Computed values

According to DFT-r2SCAN, MgSn2O5 (Cmcm) has a magnetic moment of 0.00 μB/atom.
According to r2SCAN+U, La$_{11}$V$_{12}$O$_{36}$ (P1) has a density of 6.31 g/cm³ and an energy above competing phases of 12 meV/atom.
At the a hydrogen-like model (on r2SCAN's band mass) level, interstitial Cu in vysotskite (PdS) (P42/m) (remark: a hydrogen-like estimate) shows a defect's donor level, below the conduction-band bottom of 0.02 eV and a defect's deepest level, from the nearer band edge of 0.02 eV.
According to r2SCAN+rVV10, the LaCuTeSe (11$\bar{1}$) surface (P2$_1$/c) has a surface energy of 0.60 J/m2.
At the r2SCAN+rVV10 level, the (010) surface of ZrPt (Cmcm) shows a surface energy of 1.99 J/m2.
According to r2SCAN+rVV10, the (100) surface of CaNbO3 (Pnma) has a work function of 3.05 eV.
At the r2SCAN+rVV10 level, K$_4$Zr$_5$O$_{12}$ (P$\bar{3}$m1) shows a shear modulus of 61 GPa and a Young's modulus of 160 GPa.
In the lab, PdTe (P63/mmc) shows a density of 9.18 g/cm³ (kotulskite, nickeline type) and a cohesive energy of 626 kJ/mol, or 3.24 eV per atom (heats of formation). According to r2SCAN+rVV10, kotulskite (palladium monotelluride) has a density of 9.07 g/cm³, an energy above competing phases of 14 meV/atom, a cohesive energy of 3.84 eV/atom and a states at Fermi level of 0.52 per eV per atom.
According to the study of doping limits (r2SCAN+rVV10, against HSE06's band edges), SnSb$_4$Te$_7$ (P$\bar{3}$m1) has a p-type doping limit above the valence-band top of -0.24 eV and a n-type doping limit below the conduction-band bottom of 0.39 eV.
In the lab, MgSiN2 (Pna21) shows a band gap of 5.6 eV (wurtzite-type superstructure, orthorhombic, powder, X-ray absorption and emission spectroscopy). At the DFT-HSE06 level, orthorhombic magnesium silicon nitride shows a calculated band gap of 5.55 eV.
At the DFT-r2SCAN level, LuCoC$_2$ (Amm2) shows a shear modulus of 108 GPa and a Young's modulus of 272 GPa.
At the r2SCAN+rVV10 level, the BaZnSbF (100) surface (P4/nmm) shows a surface energy of 0.68 J/m2.
At the DFT-r2SCAN level, the Fe$_4$CoSiB$_2$ (310) surface (I4/mcm) shows a surface energy of 2.42 J/m2.
At the DFT-r2SCAN level, the CuAu$_2$SbO$_4$ (001) surface (P1) shows a surface energy of 0.41 J/m2.
At the DFT-r2SCAN level, Hf$_4$Rh$_5$Ir (C2/m) shows a formation energy of -0.95 eV/atom.
At the r2SCAN+rVV10 level, MnMo7S16 (Amm2) shows a volume of 17.9 Å³/atom.
At the r2SCAN+rVV10 level, Ca$_6$Si$_2$O (P2$_1$/c) shows an elongation of the equilibrium shape of 1, a flatness of the equilibrium shape of 1.021, a share of the equilibrium shape on its main form of face of 33 %, a mean surface energy of the equilibrium shape of 0.74 J/m², a formation energy of a 5 nm particle of -0.898 eV per atom and a sphericity of the equilibrium shape of 0.91.
At the DFT-PBEsol level, stannite Cu2HgSiTe4 (I-42m) shows a formation energy of -0.08 eV/atom.
According to DFT-r2SCAN, Hf$_2$TiC$_3$ (P$\bar{3}$m1) has a bulk modulus of 247 GPa.
According to r2SCAN+rVV10, the Zn$_3$TeSe$_2$ (01$\bar{1}$3) surface (P3m1) has a surface energy of 0.54 J/m2.
At the DFT-r2SCAN level, Ti$_7$Nb(CO$_3$)$_{16}$ (P$\bar{1}$) shows a volume of 11.9 Å³/atom.
At the r2SCAN+rVV10 level, Ba$_3$Ga$_3$N$_5$ (C2/c) shows a bulk modulus of 89 GPa.
When Cu2CdGeTe4 (I-42m) is measured, the density is 6.05 g/cm³ (tetragonal). According to r2SCAN+rVV10, stannite Cu$_2$CdGeTe$_4$ has a density of 6.06 g/cm³, an energy above competing phases of 13 meV/atom and a cohesive energy of 3.16 eV/atom.
According to PBEsol, at the ground state's structure, Na3GdI6 (C2) has an estimated depth of Ce³⁺'s 5d level below the conduction band of 1.04 eV.